When tetragonal Co4Ni5 [I4/mmm] is calculated with r2SCAN, the calculated band gap Eg is 0.00 eV.
When rhombohedral ClNdRh [R-3m] is calculated with rev-vdW-DF2 (remark: 4f levels left out), the calculated band gap Eg is 0.00 eV.
When cubic Al2CTi6 [Fm-3m] (without spin polarization) is calculated with r2SCAN, the calculated band gap Eg is 0.00 eV.
When orthorhombic Mg2O3V [Immm] is calculated with HSE06, the calculated band gap Eg is 3.27 eV.
We ran r2SCAN+rVV10 on tetragonal Te4TlY [P4/nbm] and found that its calculated band gap Eg is 0.23 eV.
When orthorhombic AlGeLa2 [Amm2] is calculated with r2SCAN, the calculated band gap Eg is 0.00 eV.
We ran HSE06 on rhombohedral HoLiSe2 [R-3m] (remark: 4f levels left out) and found that its calculated band gap Eg is 2.31 eV.
When monoclinic Hf2Te [C2/m] is calculated with r2SCAN, the calculated band gap Eg is 0.00 eV.
We ran r2SCAN+rVV10 on Sn4SeS3 [Pm] and found that its calculated band gap Eg is 0.86 eV. As measured, SnS0.75Se0.25 (alloy, orthorhombic, Pnma) has a smallest direct gap of 1.2 eV (film, UV-Vis transmission).
We ran HSE06 on BaZnSbF [P4/nmm] and found that its calculated band gap Eg is 0.10 eV.
When hexagonal KSbZn [P63/mmc] is calculated with r2SCAN+rVV10, the calculated band gap Eg is 1.08 eV.
When tetragonal Al2CS [I-42d] is calculated with HSEsol, the calculated band gap Eg is 2.42 eV.